Calculated properties

r²SCAN predicts that Hg5Bi2Si4F36 (P-3) has an average volume per atom of 13.3 Å3/atom.
r²SCAN gives Al2Cs2Sb2O7 (P-3m1) an average volume per atom of 19.6 Å3/atom.
r²SCAN gives Al4CoNd (Pmma) an average volume per atom of 17.5 Å3/atom.
HSE06+D3 gives CaLu2Se4 (R-3m) an average volume per atom of 25.5 Å3/atom.
r2SCAN+rVV10 predicts that alpha-anhydrous zinc sulfate has an average volume per atom of 11.2 Å3/atom. Experimentally, it has a volume of 11.55 Å³/atom (diffraction).
r2SCAN+rVV10 predicts that WAu2Te4 (I-42m) has an average volume per atom of 30.1 Å3/atom.
r²SCAN gives La3O4I (P4/mmm) an average volume per atom of 21.1 Å3/atom.
r²SCAN predicts that Pd2LaB2C (I4/mmm) has an average volume per atom of 13.4 Å3/atom.
r²SCAN predicts that B20 rhodium silicide (P2_13) has an average volume per atom of 12.8 Å3/atom. In experiments on RhSi (P21/c), the volume is 13.04 Å³/atom (diffraction).
r²SCAN predicts that Ga3IrSc (Pm-3m) has an average volume per atom of 16.1 Å3/atom.
GGA-PBEsol gives La3Cu4Ge4 (Immm) an average volume per atom of 19.1 Å3/atom.
r²SCAN predicts that AlEuGeH (P3m1) has an average volume per atom of 18.1 Å3/atom.
r²SCAN gives CaBa2H6 (I4/mmm) an average volume per atom of 16.8 Å3/atom.
r2SCAN+rVV10 predicts that Ca2ZnBi2 (Cmc21) has an average volume per atom of 29.1 Å3/atom.
r2SCAN+rVV10 predicts that TlLiCl4 (P2_1/c) has an average volume per atom of 23.7 Å3/atom.
r²SCAN gives CuS (cupric sulfide) (R-3m) an average volume per atom of 17.0 Å3/atom. Experiment gives CuS (P63/mmc) a volume of 17.01 Å³/atom (diffraction).